{"formula": "MnSe", "sg": "R-3m, No. 166", "case": "-1% equibiaxial strain in (11-20)", "xc": "HSEsol", "maximum site-projected spin moment [Bohr magnetons]": 4.367}
{"formula": "Ta3Al2C5", "sg": "C2/m, No. 12", "xc": "DFT-r2SCAN", "density ρ [g/cm³]": 10.29, "mean nearest-neighbour distance [Å]": 2.169, "a-axis lattice constant [Å]": 9.834, "unit-cell parameter b [Å]": 4.381, "cell length c [Å]": 6.953, "β angle of the conventional unit cell [degrees]": 135.0}
{"formula": "La2TiO5", "sg": "Pnma", "case": "+0.8% uniaxial strain along [100]", "xc": "DFT-r2SCAN", "V/N [A^3/atom]": 16, "measured": "unstrained La2TiO5 (Pnma): volume = 15.32 Å³/atom (diffraction)"}
{"formula": "SnSrO3", "sg": "Imma, No. 74", "case": "-4.5% equibiaxial strain in (001)", "xc": "HSE06@PBE", "theoretical band gap [eV]": 3.8, "measured": "unstrained SnSrO3 (Pnma): band gap = 4.16 eV"}
{"formula": "OsTiAs", "sg": "P31m, No. 157", "xc": "DFT-PBEsol", "remark": "doubtful: the cell's symmetry or starting geometry may have kept it from a lower structure", "cell length c [Å]": 3.801}
{"formula": "ScAs", "sg": "P63/mmc, No. 194", "case": "hexagonal wurtzite as starting point", "xc": "WC", "remark": "doubtful: it includes the strain energy of another functional's geometry", "total energy with respect to the NaCl-type structure [meV/atom]": 261.1}
{"formula": "Ni8CoGdSi2", "sg": "I41/amd, No. 141", "xc": "PBE+U", "theoretical band gap on the k-point mesh, which may exceed the true gap (0 if below 0.1 eV) [eV]": 0.00}
{"formula": "NiRuHf2Si2", "sg": "R-3m, No. 166", "xc": "PET-OMat-S (machine-learned potential)", "polycrystalline shear modulus in the Voigt-Reuss-Hill approximation [GPa]": 44.11, "Young's modulus E in the Hill approximation [GPa]": 119.4, "elastic tensor component C11 [GPa]": 173.1, "elastic tensor component C12 [GPa]": 106.9, "elastic tensor component C13 [GPa]": 114.4, "elastic tensor component C33 [GPa]": 209.2}